Calculated properties

rutile tin(IV) oxide(001) surface in P4$_{2}$/mnm, 9.6 Å thick layer | r²SCAN | ionization energy: 6.85 eV; vs expt.: SnO2 (rutile, P42/mnm): ionisation energy = 8.5 eV
diarsenic triselenide (As$_{2}$Se$_{3}$) in R-3m, atomically thin sheet, 1 ML | r2SCAN+rVV10 | ionization energy: 5.48 eV
zinc germanium dinitride (ZnGeN$_{2}$) in R3m, (11-20) face, 9.7 Å thick layer | r²SCAN | ionization energy: 5.42 eV
Ga3Al2P5 in R3m, (11-20) surface, 7.8 Å film | r²SCAN | ionization energy: 5.81 eV
Al1 B1 N2(11-20) surface in P3m1, 5.7 Å thick layer | r2SCAN+rVV10 | ionization energy: 5.31 eV
Br3 F3 Sc2 in R3, atomically thin sheet, 1 ML | PBE+D3(BJ) (remark: doubtful) | ionization energy: 6.22 eV
wurtzite InN in P63mc, (10-10) surface, 6.1 Å film | DFT-LDA | ionization energy: 5.51 eV
ordered Sn$_{0.5}$Ge$_{0.25}$Si$_{0.25}$(11-20) surface in P3m1, 6.4-Å-thick slab passivated with hydrogen | GGA-PBE | ionization energy: 5.00 eV
Bi1 Na1 Te2(11-20) surface in R-3m, 6.8 Å thick layer | HSE06@PBE | ionization energy: 4.87 eV
hafnium(IV) oxide (HfO$_{2}$) in P4$_{2}$/nmc, (100) face, 3.6 Å thick layer | r²SCAN | ionization energy: 6.51 eV
As1 In3 N1 Sb1(11-20) surface in P3m1, 8.3 Å thick layer | GGA-PBEsol | ionization energy: 4.77 eV
Mg2 S3 Zn1(11-20) surface in P-3m1, 9.1 Å thick layer | HSE06@PBE | ionization energy: 5.70 eV